Formula  Space group  System  Theory  Remark  Result  measured
CPt3  No. 182  -  PET-OMat-S (machine-learned potential)  -  c44 60.13 GPa; isotropic Poisson ratio (VRH) 0.424; aggregate compressional wave velocity V_P 3.956 km s⁻¹; shear sound speed (polycrystalline) 1.440 km s⁻¹; θ_D from elastic constants 203.6 K  -
FeIr4  No. 12  -2% biaxial strain in the (001) plane  HSE  -  near-Fermi-level density of states (DOS, window half-width ≈ 0.4 eV) 0.498 states/eV per atom; maximum atom-resolved spin moment 3.498 Bohr magnetons  -
I4K2Mg  No. 65  -  HSE  -  theoretical smallest direct gap 4.191 eV  -
AsBiLaLu  No. 160  -1.5% biaxial strain in the (0001) plane  PET-OMAD-S (machine-learned potential)  -  V/N 28.8 Å3/atom  -
antiperovskite Ca3OSn  -  +1.5% biaxial strain in the (110) plane  r²SCAN  -  V/N 23.0 Å3/atom  unstrained Ca3OSn (Pm-3m): volume = 22.59 Å³/atom (diffraction)
3R-CuO2Sc  -  -  DFT-LDA  doubtful  m_h* (harmonic average over directions) 0.951 mₑ  -
K2TaBiSe6  R3  -  PET-OMat-S (machine-learned potential)  without LO-TO splitting  maximum zone-center phonon frequency (no LO-TO splitting) 243 cm⁻¹  -
BiS4Tl2Y  No. 10  -  r²SCAN  -  bulk modulus B_0 48 GPa  -